InAlS₃ [R3c], +4.5% shear strain between [11-20] and [0001] by HSE06@PBE → calculated minimum vertical band gap 2.436 eV
Sn₂AsPCl₂, two-dimensional crystal by PBEsol+D3(BJ) → calculated minimum vertical band gap 1.490 eV
Ta₂O₅ [Cmmm], +2.25% biaxial strain in the (001) plane by r2SCAN0 → calculated minimum vertical band gap 5.232 eV [lab value: unstrained Ta2O5 (Amm2): band gap = 4.0 eV (powder, diffuse reflectance)]
tetragonal perovskite BaTiO₃, +1.6% biaxial strain in the (110) plane, other dimensions held by PBEsol0 → calculated minimum vertical band gap 4.319 eV [lab value: unstrained BaTiO3 (P4mm): smallest direct gap = 3.05 eV (298 K, optical absorption)]
Li₂NbBiO₆ [R-3], +0.8% biaxial strain in the (0001) plane by HSE06@PBE → calculated minimum vertical band gap 3.232 eV
Ge₃Si₃N₈ [P-6], +1% biaxial strain in the (0001) plane by HSE06@PBE → calculated minimum vertical band gap 4.237 eV
WMo₃Se₈ [Imm2] by rev-vdW-DF2 → calculated minimum vertical band gap 1.189 eV
Sr₂HfTiN₄ [C2/m], on the lattice of Sr2HfZrN4 by PBEsol (remark: doubtful: the gap is so narrow that the bands may be crossed or inverted) → calculated minimum vertical band gap 0.489 eV
NaYZr₂O₆ [Amm2] by HSE06@PBE → calculated minimum vertical band gap 5.390 eV
NaBr₂F [P4/mmm] by HSE06 → calculated minimum vertical band gap 1.807 eV
CsPbI3 [Pm-3m] by LDA → calculated minimum vertical band gap 1.168 eV
alumotantite (AlTaO₄) by PBE0@PBE → calculated minimum vertical band gap 5.926 eV
ScAsO₄ [I-4] by PBE0 → calculated minimum vertical band gap 7.160 eV
ZrSiC₂ [P6₃mc], +3% biaxial strain in the (0001) plane, other dimensions held by HSE06 → calculated minimum vertical band gap 1.700 eV
GaBN2 [Aem2] by HSE06@PBE → calculated minimum vertical band gap 4.556 eV
SnBiSbTe₄, two-dimensional crystal by GLLB-SC → calculated minimum vertical band gap 1.356 eV
BiAl₃O₆ [R3], on the lattice of InAl3O6 by WC → calculated minimum vertical band gap 2.775 eV
LiTaO₃ [Amm2] by HSE06 → calculated minimum vertical band gap 5.135 eV [lab value: LiTaO3 (R3c): smallest direct gap = 4.9 eV (298 K)]
RbAuO2 [Cmcm], on the lattice of CsAuO2 by HSE06@PBE → calculated minimum vertical band gap 3.779 eV
SnSi₇ [P-43m], +1% biaxial strain in the (001) plane by PBE0 → calculated minimum vertical band gap 1.475 eV
CaZrO3 [P3m1], +1% biaxial strain in the (0001) plane by HSE06@PBE → calculated minimum vertical band gap 5.629 eV
In₃Ga₅N₈ [P3m1] by HSE06@PBE → calculated minimum vertical band gap 1.197 eV
AlBN₂ [P-4m2] by PBEsol → calculated minimum vertical band gap 2.882 eV
SrTiO₃ [Amm2], on the lattice of BaTiO3 by GW (G0W0 from PBE) → calculated minimum vertical band gap 4.517 eV [lab value: unstrained SrTiO3 (cubic perovskite, Pm-3m): smallest direct gap = 3.75 eV (Γ-Γ)]